Formula, Space group, System, expt., Theory, Remark, Result
tetragonal Cs2NaBiF6, "P4/mmm, no. 123", -, Cs2NaBiF6 (Fm-3m): volume 19.40 Å³/atom (diffraction), PET-MAD-S 1.6 (machine-learned potential), -, mean atomic volume 20 Å3/atom
monoclinic SnGeSb2Te5, "Cm, no. 8", -, "SnGeSb2Te5 (trigonal, P-3m1): density 6.46 g/cm³ (X-ray density)", DFT-r2SCAN, -, length of lattice vector a 13.87 angstrom; length of lattice vector b 6.177 angstrom; cell length c 9.803 angstrom; calculated density 5.991 g/cc; ⟨dNN⟩ 2.870 angstrom; interaxial angle β in the conventional cell 134.9 degrees
Ni3SO6, R3, -, -, DFT-PBEsol, not the ground state, lowest Γ-point phonon frequency excluding acoustic modes (imaginary reported as negative) 149.7 cm-1
cubic Rb2PdF6, "Fm-3m, no. 225", -1% (001) biaxial strain, -, HSE06@PBE, -, calculated band-gap energy 4.5 eV
orthorhombic CdSn2ZnO4, "Imm2, no. 44", under 6 GPa pressure, -, r²SCAN+rVV10, -, hole effective mass (harmonic mean over directions) 0.345 m₀
HgNiCl4, -, sheet, -, DFT-PBEsol, -, net spin moment 0.3 μB/atom
FeCo3, Pmm2, -1% biaxial strain in the (010) plane, -, DFT-PBE, -, d_max from Fe to its first coordination shell 2.527 angstrom; strain perpendicular to the (010) plane 0.656 %
rocksalt HfN, -, -, -, DFT (LDA), without LO-TO splitting, highest-frequency Γ mode without LO–TO splitting 518 cm-1
monoclinic Ca2Ge2Se3Te3, "Cm, no. 8", -, -, vdW-DF-cx, -, calculated band-gap energy 0.0 eV
orthorhombic GaAl2AsSb2, "Imm2, no. 44", -, -, DFT-PBE, without LO-TO splitting, highest-frequency Γ mode without LO–TO splitting 336 cm-1
orthorhombic Sr2CdWO6, "Imm2, no. 44", -, -, LAK, -, calculated Eg^dir 3.840 eV
trigonal NbWS2Te2, "P3m1, no. 156", -0.5% [1-100] uniaxial strain, -, DFT-PBE, -, electronic density of states near the Fermi level (within about 0.2 eV) 0.635 states/eV per atom
Ba2ZrPbO6, Fm-3m, -, -, revTPSS, without LO-TO splitting, highest-frequency Γ mode without LO–TO splitting 750 cm-1
CdZn5S3Te3, P3m1, -, -, DFT (LDA), -, length of lattice vector a 4.033 angstrom; cell length c 20.09 angstrom; calculated density 5.388 g/cc; ⟨dNN⟩ 2.415 angstrom
orthorhombic TiCoPtAl, "Pmmm, no. 47", -1.6% (001) biaxial strain, -, DFT-PBE, -, d_max from Ti to its first coordination shell 2.897 angstrom; strain perpendicular to the (001) plane 1.547 %
hexagonal PbFCl, "P6_3/mmc, no. 194", +0.5% [0001] uniaxial strain, "unstrained PbFCl (P4/nmm): band gap 5.2 eV (single crystal, reflection spectroscopy)", DFT-HSE06, -, calculated band-gap energy 4.6 eV